Calculated properties

L10 PdFe (space group P4/mmm) by DFT-r2SCAN => magnetization M 1.74 μB per atom; vs expt.: PdFe (disordered fcc, Fm-3m): saturation moment per atom = 1.5 μB (298 K, atomically disordered)
ordered Hf₁.₅Ti₀.₅Cu₃ (space group Amm2) by DFT-PBEsol => magnetization M 0.06 μB per atom
PtNb₂ (space group P4/nmm) by DFT-r2SCAN => formation energy per atom -0.43 eV per atom
δ-VPO₅, ε = +2% along [001], all other strain components zero by WC (remark: doubtful) => mh* (harmonic average over directions) 6.055 m_0
In2ZrBr6 (space group R-3) by r2SCAN+rVV10 => formation energy per atom -1.45 eV per atom
Rh3GaC (space group Pm-3m) by AM05 => formation energy per atom -0.16 eV per atom
anti-K2NiF4-type Sr₄Sb₂O by WC => average electron effective mass 0.20 m_0
beta-tridymite SiO₂ (space group P6₃/mmc), sheared by +2.25% between the [112̄0] and [0001] axes by DFT-PBEsol => average electron effective mass 0.58 m_0; vs expt.: SiO2 (amorphous): electron mass = 0.5 m_e (film, tunnelling effective mass, thermally grown thin oxide, Fowler-Nordheim tunnelling)
VPtGa (space group P63/mmc) by PET-OMat-S (machine-learned potential) (remark: not the ground state) => arithmetic mean of the Voigt and Reuss shear moduli 51.27 GPa, modulus of elasticity (Hill average) 139.2 GPa, C11 277.6 GPa, C12 158.9 GPa, C13 98.37 GPa, C33 228.8 GPa
RhIrMnV (space group Pmmm), biaxially strained by +4.5% in the (001) plane by DFT-PBEsol (remark: doubtful) => mean atomic volume 13.5 Å³ per atom
Al₃Co₂ (space group P3̄m1) by DFT-PBEsol => density ρ 4.961 g/cm³, mean distance to the closest neighbouring atom 2.400 Å, lattice parameter along the a axis 3.987 Å, c lattice constant 4.833 Å, mean distance between the Al site and its first-shell neighbors 2.593 Å
MnTe2 (space group R-3m), -1.6% biaxial strain in the (0001) plane by r2SCAN+rVV10 => mean atomic volume 26.3 Å³ per atom; vs expt.: unstrained MnTe2 (Pa-3): volume = 27.89 Å³/atom (diffraction)
Al₂Co₂Ir₂ReHf (space group P4̄m2) by MACE-MPA-0 (machine-learned potential) => lowest zone-centre optic mode frequency (negative when imaginary) 73.61 cm⁻¹
Al₃Ni₅ (space group Cmmm) by vdW-DF-C09 => density of states within about 0.2 eV of the Fermi energy 0.476 states/eV per atom
CdHg₄Se₂Te₃ (space group R3m) by Stillinger-Weber (force field) => K0 46 GPa
AlIn₅Co₆ (space group Cmmm) by DFT-r2SCAN => density of states within about 0.4 eV of the Fermi energy 0.796 states/eV per atom, electron spin polarization in an energy window around EF -42.14 %, largest atomic spin magnetic moment 0.906 μB
Al₂Cu₃RhHf₂ (space group P3m1) by MS-PBEl => density of states within about 0.2 eV of the Fermi energy 0.491 states/eV per atom
ScBaP₂O₈ (space group P3̄m1) by DFT-r2SCAN => density of states within about 0.4 eV of the Fermi energy 0.672 states/eV per atom
Pd₂CoTi₃Ge₃ (space group Amm2) by TPSS => density of states within about 0.2 eV of the Fermi energy 0.811 states/eV per atom
InAgS₂ (space group R3̄m) by DFT-HSE06 => calculated direct band gap 0.907 eV; vs expt.: InAgS2 (I-42d): band gap = 1.87 eV (300 K)
Ti₂CaBaO₆ (space group Pmm2), biaxially strained by +1.2% in the (100) plane by DFT-HSE06 => lattice parameter along the a axis 3.852 Å, lattice parameter b 5.638 Å, c lattice constant 5.699 Å, density ρ 4.952 g/cm³, mean distance to the closest neighbouring atom 2.003 Å, shortest Ca–X distance (X in the first shell) 2.379 Å
InMn (space group P4/mmm) by DFT-PBEsol => formation energy per atom 0.24 eV per atom
CaLi₂AsP (space group Cm) by PET-OMat-S (machine-learned potential) => mean atomic volume 18.2 Å³ per atom
Ga₅FeU (space group P4/mmm) by DFT-PBEsol => lattice parameter along the a axis 4.200 Å, c lattice constant 6.593 Å, density ρ 9.174 g/cm³, mean distance to the closest neighbouring atom 2.586 Å; vs expt.: a = 4.261, c = 6.734 Å (HoGa5Co type)
Ru2Co2Ni3 (space group Cmmm) by DFT-r2SCAN => formation energy per atom 0.16 eV per atom
ZnNaSeH (space group R3̄m) by PET-OMAD-S (machine-learned potential) => C44 17.60 GPa, Voigt-Reuss-Hill Poisson ratio ν_VRH 0.262, polycrystalline P-wave velocity 3.917 km s⁻¹, S-wave velocity of the polycrystalline material 2.225 km s⁻¹, θD from elastic constants 280.6 K
MgGeO₃ (space group P2₁/m), under 3 GPa pressure by DD-RSH-CAM => calculated direct band gap 7.498 eV; vs expt.: MgGeO3 (Pbca) at ambient pressure: optical gap = 5.68 eV (polycrystal, 295 K, diffuse reflectance)
In6AlSb7 (space group R3m), +1% uniaxial strain along [0001] by PBEsol+D3 => mean atomic volume 33.9 Å³ per atom
AgCo₇Ta₄ (space group R3̄m), uniaxial strain ∥ [11̄00]: -1% by PBEsol+DMFT => calculated bandgap 0.00 eV
cubic ScB₁₂ by DFT-r2SCAN => lattice parameter along the a axis 7.403 Å, density ρ 2.860 g/cm³, mean distance to the closest neighbouring atom 1.771 Å, shortest Sc–X distance (X in the first shell) 2.750 Å, maximum first-shell Sc–neighbour separation r_max 2.750 Å; vs expt.: a = 7.422 Å (UB12 type, X-ray powder diffraction), density = 2.836 g/cm³ (cubic, X-ray density)
LiSrSb (space group P6₃/mmc) by DFT (LDA) => θD from elastic constants 291.3 K
KFr₃Br₄ (space group Cmmm), uniaxial strain ∥ [010]: -3% by DFT-HSE06 => average electron effective mass 0.35 m_0